Calculated properties

Crystal, Symmetry, Case, Functional, Remark, Result, measured
chalcopyrite CuGaSe2, I-42d, -, r2SCAN+D3(BJ)-ATM, -, energy of formation -0.57 eV/atom, formation enthalpy -316.6 kJ/mol
LiO₂Y, R3̄m, -, EV93, -, mean electronic relative permittivity 3.257; onset of strong absorption (10 per μm) 4.964 eV; reflectance at 589 nm 9.123 %; refractive index at 589 nm 1.865; extinction coefficient at 589 nm 0.000; refractive index at 193 nm 2.308, -
AgAl₂AuLa₈, I4/mmm, +4.5% [100]/[001] shear strain, DFT-HSE06, -, density of states within about 0.4 eV of the Fermi level 0.776 states/eV per atom; energy relative to the unstrained cell 5.712 meV/atom; shear stress 1.326 GPa, -
thortveitite-type lutetium pyrosilicate, -, -, r2SCAN+D3(BJ), -, energy of formation -3.52 eV/atom, -
As₂B₃InSb₂, Cm, -, r2SCAN+SOC, -, density of states within about 0.2 eV of the Fermi level 0.153 states/eV per atom, -
B₆Nb₂W, R3̄m, -, DFT-r2SCAN, -, volume 9.1 Å³/atom, -
RuB2-type osmium diboride, -, (001) in-plane biaxial strain of +1%, DFT-r2SCAN, -, volume 9.3 Å³/atom, unstrained OsB2 (Pmmn): volume 9.14 Å³/atom (diffraction)
CaInLiY, F4̄3m, -, BEEF-vdW, -, density of states within about 0.2 eV of the Fermi level 0.646 states/eV per atom; mean Fermi velocity 3.677 10⁵ m/s; shear modulus (Hill average) 25.07 GPa; Young's modulus (Hill average) 61.20 GPa; elastic constant C11 56.37 GPa; elastic constant C12 26.63 GPa, -
HfSi3C4, R3m, -, DFT (LDA), -, hole mass (harmonic mean over directions) 0.686 m_e, -
ordered Cs₁.₅K₀.₅AuAs₀.₅P₀.₅, Pm, (001) in-plane biaxial strain of +1%, DFT-r2SCAN, doubtful, static permittivity 14.1, -
ordered PbZnSe₁.₅Te₀.₅, Cm, -, DFT-PBEsol, -, lowest optical phonon at the zone centre (negative if imaginary) 32.45 cm⁻¹, -
Al₃As₃BiIn, Pm, -, r2SCAN+SOC, doubtful: it includes the strain energy of another functional's geometry, energy of formation -0.37 eV/atom, -
AgCsKSb, Ama2, -, DFT-PBEsol, doubtful, hole mass (harmonic mean over directions) 2.731 m_e, -
lonsdaleite silicon, -, -, r2SCANh, -, theoretical band gap 1.04 eV, "band gap 1.2 eV (4-layer polytype, optical transmission)"
α-oxygen, C2/m, at p = 6 GPa, DFT (LDA), doubtful: the gap is so narrow that the bands may be crossed or inverted, theoretical band gap 0.06 eV, -
NiTa₂W₃, R3̄m, -, DFT (LDA), doubtful: it includes the strain energy of another functional's geometry, energy of formation 0.07 eV/atom, -
Ag₂Ca₃La₃Mg₄, Imm2, -, DFT-PBEsol, -, density 4.171 g/cm³; mean distance to the nearest neighbour 3.276 Å; lattice constant a 5.426 Å; lattice constant b 16.26 Å; lattice constant c 7.669 Å; mean distance from Mg to its 8 nearest neighbours 3.342 Å, -
CoSe2, Pnnm, on the lattice of CoTe2, DFT (LDA), -, net moment 0.15 μB/atom, -
L10 CoPt, P4/mmm, +2% uniaxial strain along [001], LDA+SOC, -, net moment 1.04 μB/atom, unstrained CoPt (P4/mmm): net moment 1.2 μB/atom
CuO₆ScSi₂, R32, -, DFT-PBEsol, without LO-TO splitting, top optical phonon 835 cm-1, -
NiCuTe, F-43m, -, DFT-HSE06, -, energy of formation -0.18 eV/atom, -
Bi2SeTe2, C2/m, -, rVV10, doubtful: the gap is so narrow that the bands may be crossed or inverted, theoretical band gap 0.08 eV, Bi2SeTe2 (R-3m): band gap 0.3 eV (n-type)
AuClI₂Rb₄, P2/m, -, DFT-r2SCAN, -, volume 44.6 Å³/atom, -
Sc2InAlN4, P2/m, +1.2% uniaxial strain along [100], DFT-PBEsol, -, "energy relative to the unstrained cell 1.529 meV/atom; uniaxial stress, positive in tension 3.786 GPa", -